Calculated properties

According to DFT (PBEsol), HoAs2O4Cl (space group P4/mmm) has a cell volume per atom of 14 A^3/atom.
At the DFT (PBEsol) level, Mg2AgAuSe4 (space group Cmmm) (remark: doubtful: the gap is so narrow that the bands may be crossed or inverted) shows a calculated Eg of 0.0 eV.
According to r²SCAN+D3(BJ), C6H2Cl2O4 (space group P21/c) (under 3 GPa pressure) has a lattice parameter along the a axis of 7.349 Å, a b-axis length of 5.397 Å, a unit-cell parameter c of 9.120 Å, a crystallographic density Dx of 2.309 g/cm^3, a mean nearest-neighbor separation of 1.259 Å and a shortest H–neighbor distance in the first coordination shell of 0.997 Å. Experimentally, C6H2Cl2O4 (P21/c) has a = 7.534 Å (single crystal, 100 K, single-crystal X-ray diffraction, on the paper's own axes).
At the r2SCAN meta-GGA level, Ir2NiRhAl2 (space group P4mm) (at 5 GPa) shows a lattice parameter along the a axis of 2.826 Å, a unit-cell parameter c of 19.35 Å, a crystallographic density Dx of 12.89 g/cm^3, a mean nearest-neighbor separation of 2.521 Å and a mean radius of the first coordination shell around the iridium site of 2.738 Å.
According to DFT (PBEsol), Mn3CoGa4 (space group P4/mmm) (+2% biaxial strain parallel to (110), zero out-of-plane strain) has a density of electronic states g(E) within roughly 0.2 eV on either side of the Fermi level of 0.457 states/eV per atom, a spin polarization P close to the Fermi level of -21.08 %, a largest local spin magnetic moment μ_spin of 2.453 μB and a mean in-plane normal stress in the tension-positive convention of 6.316 GPa.
At the DFT (PBEsol) level, CrTe2F (space group R-3m) shows a magnetization M of 0.7 Bohr magnetons per atom.
According to r2SCAN meta-GGA, CdAlH5 (space group Immm) has a cell volume per atom of 11 A^3/atom.
At the r2SCAN meta-GGA level, NbTa2SiC4 (space group P3m1) shows a crystallographic density Dx of 8.391 g/cm^3, a mean nearest-neighbor separation of 2.004 Å, a lattice parameter along the a axis of 3.297 Å, a unit-cell parameter c of 11.16 Å and a mean distance between the niobium site and the 4 closest atoms of 2.099 Å.
According to HSE06 hybrid DFT, scheelite LuVO4 (sheared by +2.25% between the [001] and [100] axes) has a calculated Eg of 4.1 eV. Experimentally, unstrained LuVO4 (I41/amd) has a band gap of 3.8 eV (single crystal).
According to r2SCAN meta-GGA, CuBiTe3 (space group Cmc21) has an electron effective mass of 0.32 m₀.
At the GFN1-xTB (tight binding) level, Pd6Si (space group P4/mmm) shows a cell volume per atom of 16 A^3/atom.
According to PET-OMat-S (machine-learned potential), BeHgZn2S3Se (space group Cm) has an E_f of -0.6 eV atom⁻¹.
At the PET-OMat-S (machine-learned potential) level, Ni3Ag (space group Pmm2) shows an E_f of 0.2 eV atom⁻¹.
According to rVV10, AuAlBrI3 (space group P1) has a crystallographic density Dx of 5.150 g/cm^3, a mean nearest-neighbor separation of 2.529 Å, a lattice parameter along the a axis of 5.987 Å, a b-axis length of 6.344 Å, a unit-cell parameter c of 7.158 Å and a mean distance between the aluminum site and the 4 closest atoms of 2.536 Å.
According to rev-vdW-DF2, Sr2GaSe4 (space group P21/c) has a harmonic average of the effective mass of holes over crystal directions of 1.430 m₀.
At the PET-OMat-S (machine-learned potential) level, FeCo5Pd (space group R3m) (uniaxial strain ε = -1.6% along [11-20]) shows a cell volume per atom of 12 A^3/atom.